Ga₃AlP₂Sb₂ (space group P3m1, No. 156) was studied in r2SCAN+rVV10 (remark: doubtful: it includes the strain energy of another functional's geometry), where its ΔEf equals -0.30 eV/atom.
Within DFT (PBEsol), delta-WN (space group P-6m2) (+2% biaxial strain in the (10-10) plane, other dimensions held) (remark: without LO-TO splitting) is found to have a maximum zone-center phonon frequency (no LO-TO splitting) of 440 cm⁻¹.
Within HSE06 hybrid DFT, Fe3ZnC (space group Pm-3m) is found to have a theoretical band gap of 0.00 eV.
Within r2SCAN+rVV10, Sr2K2NiO2Te2 (space group I4/mmm) (remark: not the ground state) is found to have an electronic DOS in a window of about ±0.2 eV centered on the Fermi energy of 0.062 states/eV per atom, a spin polarization P close to the Fermi level of -56.87 % and a highest spin moment of any atom of 1.648 μB.
Within optB88-vdW, CsRbTl₂Hg₂S₄ (space group P2, No. 3) is found to have a directionally averaged hole effective mass (harmonic mean) of 1.067 m_0.
PtCuPSe₂ (space group Cmc2₁, No. 36) was studied in PET-OMAD-S (machine-learned potential), where its atomic volume equals 18.2 Å³/atom.
TaSe₂ (tantalum(IV) selenide) (space group R3̄m, No. 166) (+2.25% shear strain between [1-100] and [11-20]) was studied in rev-vdW-DF2, where its electronic DOS in a window of about ±0.2 eV centered on the Fermi energy equals 0.559 states/eV per atom, its Fermi velocity averaged over the Fermi surface equals 4.839 10⁵ m/s, its E_strained − E_unstrained equals 1.939 meV/atom and its shear stress τ equals 1.192 GPa.
As measured, SnS (Pnma) has a band gap of 1.16 eV (orthorhombic (GeS-type, Pnma), single crystal, 20 K, x-polarised optical absorption). Within DD-RSH-CAM, alpha-stannous sulfide (space group Pnma, No. 62) (remark: doubtful: the result may owe much to the strain of another method's geometry) is found to have a theoretical band gap of 1.30 eV.
Within DFT-LDA, ReIr₅ (space group Cmmm, No. 65) (+1.5% biaxial strain in the (001) plane) is found to have a theoretical band gap of 0.00 eV.
Experimentally, unstrained AgAlS2 (chalcopyrite, I-42d) has a refractive index of 2.3. chalcopyrite silver aluminum disulfide (space group I4̄2d, No. 122) (-1% uniaxial strain along [001]) was studied in r2SCAN meta-GGA, where its lowest q = 0 optical phonon frequency ν_opt (minus sign if imaginary) equals 36.59 cm⁻¹, its average ε∞ equals 5.267, its directionally averaged long-wavelength refractive index equals 2.295 and its optical anisotropy Δn (ne − no) equals -0.084.
HfNF (space group R3̄m, No. 166) was studied in DFT (PBEsol), where its εs equals 21.3.
La₂Cu (space group Pnnm, No. 58) was studied in HSE06 hybrid DFT (remark: doubtful: it relaxed to a cell whose proportions differ from the given one's by over 8%), where its theoretical band gap equals 0.00 eV.
VW₃N₄ (space group Amm2, No. 38) (on the lattice of TaW3N4) was studied in mBEEF, where its electronic DOS in a window of about ±0.2 eV centered on the Fermi energy equals 0.534 states/eV per atom.
Measurements on unstrained LaCuO2 (R-3m) find a volume of 18.10 Å³/atom (diffraction). LaCuO2 (space group P63/mmc) (+1% biaxial strain in the (0001) plane) was studied in DFT (PBEsol), where its atomic volume equals 17.9 Å³/atom.
SrP₂O₆ (strontium metaphosphate) (space group C2/m, No. 12) was studied in HSE06 hybrid DFT, where its theoretical direct gap Eg,dir equals 6.850 eV.
Ca₂ScSe₃ (space group Immm, No. 71) was studied in DFT (PBEsol), where its ΔEf equals -1.88 eV/atom.
Ba2IrCu (space group R3m) (at 0.5 GPa) was studied in r2SCAN meta-GGA (remark: without LO-TO splitting), where its maximum zone-center phonon frequency (no LO-TO splitting) equals 189 cm⁻¹.
Within r2SCAN meta-GGA, La4Se3S (space group Pm-3m) is found to have a ΔEf of -2.30 eV/atom.
Within SOGGA, NbTaCN (space group P31m) is found to have an electronic DOS in a window of about ±0.4 eV centered on the Fermi energy of 0.381 states/eV per atom.
Ca2SbBr (space group R-3m) (on the lattice of Sr2SbBr) was studied in r2SCAN meta-GGA, where its theoretical direct gap Eg,dir equals 1.623 eV.
Within DFT (PBEsol), BaPtGe₃ (space group I4mm, No. 107) is found to have a lowest q = 0 optical phonon frequency ν_opt (minus sign if imaginary) of 93.56 cm⁻¹.
Within rVV10, NiSe (space group R-3m) (on the lattice of NiTe) is found to have a lowest q = 0 optical phonon frequency ν_opt (minus sign if imaginary) of 80.79 cm⁻¹.
Within DFT-LDA, MgCd₃Te₄ (space group P4̄3m, No. 215) is found to have a ΔEf of -0.42 eV/atom.
Within DFT-LDA, V₂MoCr (space group F4̄3m, No. 216) is found to have an atomic volume of 12.7 Å³/atom.
As measured, KBiO2 (C2/c) has a volume of 18.92 Å³/atom (diffraction). KBiO2 (space group C2/c) was studied in r2SCAN meta-GGA, where its atomic volume equals 19.1 Å³/atom.
In₃AlGa₂P₅Bi (space group Cm, No. 8) was studied in optB86b-vdW (remark: doubtful: it includes the strain energy of another functional's geometry), where its E_mix (ref. In₃Al₃P₅Bi and In₃Ga₃P₅Bi, both Cm) equals -10.47 meV/atom.
cubic perovskite BaNbO₃ was studied in OFR2, where its electronic DOS in a window of about ±0.4 eV centered on the Fermi energy equals 0.253 states/eV per atom.
Within SevenNet-l3i5 (machine-learned potential), NbWMo4 (space group Cmm2) is found to have a bulk modulus B0 of 255 GPa.
AgPt₂Si (space group C2/m, No. 12) (on the lattice of RhPt2Si) was studied in DFT (PBEsol), where its room-temperature resistivity equals 15.5 μΩ·cm.
MgSc₂GeO₆ (space group P3̄m1, No. 164) (+1.6% biaxial strain in the (0001) plane) was studied in HSE06 hybrid DFT, where its theoretical band gap equals 0.62 eV.
HfTiVN₃ (space group P3m1, No. 156) (+1.6% biaxial strain in the (0001) plane, other dimensions held) was studied in r2SCAN meta-GGA, where its electronic DOS in a window of about ±0.2 eV centered on the Fermi energy equals 0.515 states/eV per atom, its E_strained − E_unstrained equals 9.314 meV/atom and its average in-plane normal stress (+ tensile, − compressive) equals 8.947 GPa.
Within r2SCAN meta-GGA, BaAuZnGe₂ (space group I4mm, No. 107) is found to have an out-of-plane (c-axis) ρλ product of 20.28 10⁻¹⁶ Ω m².